According to PBEsol+DMFT, Pd$_2$GeS$_6$ (space group #12) has a largest lasting moment of a d shell in the paramagnet of 0.017 μB and a largest instantaneous moment of a d shell of 0.971 μB. According to PBEsol, Ti$_3$Mo$_5$ (space group #55) has an energy of formation of -0.04 eV/atom. According to PBEsol, Na$_2$AuCoO$_4$ (space group #6) (-2% biaxial strain parallel to (100)) has a net moment of 0.00 μB/atom. According to HSE06+BSE, LaFCl$_2$ (space group #194) (+1.6% biaxial strain parallel to (0001)) (remark: doubtful) has a binding energy of the lowest direct exciton of 1.412 eV, an energy of the lowest bright exciton of 4.745 eV and a refractive index at 589 nm with excitons of 1.837. According to WC, MnFe2Al3 (space group Cmmm) (at 4 GPa) has a net moment of 0.51 μB/atom. At the r2SCAN level, ordered Hf$_{0.5}$Zr$_{0.5}$Mo$_2$O$_8$ (space group #6) (+0.8% biaxial strain parallel to (001)) shows a longest distance from Mo to its first shell of neighbours of 1.815 Å and a strain normal to the (001) plane of -0.541 %. According to GLLB-SC, Na$_4$Y$_2$ScInS$_8$ (space group #12) (+1% biaxial strain parallel to (100)) has a calculated band gap of 2.68 eV. According to SevenNet-l3i5 (machine-learned potential), BaSr$_4$Y$_4$ (space group #139) has a shear modulus (Hill average) of 6.20 GPa, a Young's modulus (Hill average) of 16.90 GPa, an elastic constant C11 of 28.55 GPa, an elastic constant C12 of 12.10 GPa, an elastic constant C13 of 19.55 GPa and an elastic constant C33 of 26.84 GPa. At the GAM level, Ga$_2$Al$_4$Sb$_3$As$_3$ (space group #156) shows an elastic Debye temperature of 308.2 K. According to optB86b-vdW, CaTiAs$_2$O$_8$ (space group #147) (remark: doubtful) has a hole mass (harmonic mean over directions) of 3.462 m_e. At the N12 level, Ag$_2$CuInS$_4$ (space group #39) shows a density of states within about 0.4 eV of the Fermi level of 0.674 states/eV per atom. According to r2SCAN, V$_2$Cr$_2$Al$_5$ (space group #71) (-1% biaxial strain parallel to (001)) has a volume of 14.6 Å³/atom. At the PBEsol level, MgC$_2$ (space group #136) (+1.5% biaxial strain parallel to (100)) shows a volume of 12.7 Å³/atom. According to GFN1-xTB (tight binding), Pb$_3$SnSe$_4$ (space group #65) has a volume of 25.0 Å³/atom. At the HSE06 level, HfTi$_5$Sn$_2$O (space group #8) (remark: doubtful: it includes the strain energy of another functional's geometry) shows an energy of formation of -0.87 eV/atom. According to r²SCAN+rVV10, CuFeBr$_2$I$_2$ (space group #1) (+2% biaxial strain parallel to (010)) (remark: doubtful: it relaxed to a cell whose proportions differ from the given one's by over 8%) has a mean electron mass of 5.09 m_e. According to PBEsol, Co$_7$Pd (space group #187) (+0.5% biaxial strain parallel to (10-10)) has a density of states within about 0.2 eV of the Fermi level of 0.848 states/eV per atom, a spin polarisation near the Fermi level of -62.58 %, a largest spin moment on one atom of 1.715 μB, an energy relative to the unstrained cell of 0.666 meV/atom and a mean in-plane stress, positive in tension of 2.083 GPa. According to PBEsol, ZnVO$_3$ (space group #15) (antiferromagnetic order between adjacent (001) planes) has a volume of 10.6 Å³/atom. According to LDA+U, MnC18N5H16O4 (space group P-1) (+4.5% uniaxial strain along [001], other dimensions held) has a net moment of 0.09 μB/atom. According to LDA, Pb$_3$Zn$_2$Te$_5$ (space group #166) (in the Pb$_3$Cd$_2$Te$_5$ lattice) has a density of states within about 0.2 eV of the Fermi level of 0.064 states/eV per atom. At the vdW-DF-cx level, LuIn2BiTe4 (space group P2/m) shows a lowest optical phonon at the zone centre (negative if imaginary) of 27.87 cm⁻¹. At the PET-OMat-S (machine-learned potential) level, Mn3NbZn8 (space group P3m1) shows a volume of 14.6 Å³/atom. According to r2SCAN, Ti$_2$C (space group #164) has a density of 4.491 g/cm³, a mean distance to the nearest neighbour of 2.113 Å, a lattice constant a of 3.059 Å, a lattice constant c of 4.915 Å and a mean distance from the Ti site to its 3 nearest neighbours of 2.113 Å. At the HSE06 level, Hf$_6$Zn$_4$InPb (space group #139) (+2% biaxial strain parallel to (001)) shows a calculated band gap of 0.00 eV. According to HSE06+D3, C$_2$HgN$_2$O$_2$ (space group #64) (at 1.5 GPa) has a calculated smallest direct gap of 5.025 eV. In experiments on C2HgN2O2 (Cmce) at ambient pressure, the optical gap is 4.4 eV (optical measurement). According to r2SCAN, TiRhPdGa (space group #216) has a density of states within about 0.2 eV of the Fermi level of 0.786 states/eV per atom and a mean Fermi velocity of 2.957 10⁵ m/s. According to r²SCAN50, CaZnSiGeN$_4$ (space group #82) (+1% biaxial strain parallel to (001)) has a calculated smallest direct gap of 6.864 eV. According to HSE06, ordered ZnS$_{0.2}$Te$_{0.8}$ (space group #44) has a calculated smallest direct gap of 2.043 eV. According to r²SCAN+rVV10, fcc Ar (at 4 GPa) has a mean electron mass of 0.47 m_e. When Ar (solid, Fm-3m) at ambient pressure is measured, the electron mass is 0.45 m_e (from Wannier series of methyl iodide impurity, impurity absorption spectra). According to PBEsol, SrO$_6$Br$_2$ (space group #15) (remark: without LO-TO splitting) has a top optical phonon of 802 cm-1. At the PET-OMat-S (machine-learned potential) level, Ir$_3$Fe (space group #63) (+2% biaxial strain parallel to (001)) shows an energy relative to the unstrained cell of 15.04 meV/atom and a mean in-plane stress, positive in tension of 8.242 GPa. According to r²SCAN+SOC, SrLa$_3$Mg$_4$ (space group #141) (remark: doubtful: it includes the strain energy of another functional's geometry) has an energy relative to the P4/mmm order of -0.814 meV/atom.